First-principles data

Pb₂LaNbO₆ [C2/m] by r2SCAN → E_f -2.50 eV/atom
C₄H₁₂CuN₂O₄ [P2₁/c], external pressure of 0.5 GPa by HSE06+D3 → calculated VBM–CBM gap 3.90 eV
Hf2MoSe4Te2 [P-6m2] by r2SCAN+rVV10 → E_f -0.99 eV/atom
TlInCdGeTe₄ [I222] by LDA (remark: doubtful: it includes the strain energy of another functional's geometry) → E_f -0.13 eV/atom
YAuAg [I4mm] by MACE-MPA-0 (machine-learned potential) → bulk modulus 85 GPa
CuAgC₄N₆ [Amm2], (001) plane strained biaxially by +1% by HSE06 → calculated VBM–CBM gap 3.70 eV
Ta₂Co₃NiSi₆ [R3m], external pressure of 3 GPa by r2SCAN → cell volume per atom 13.6 Å^3/atom
alpha-cristobalite GeO2 [P41212] by PBEsol → calculated VBM–CBM gap 3.38 eV; vs measured: GeO2 (rutile, P42/mnm): band gap 4.68 eV (10 K, optical absorption)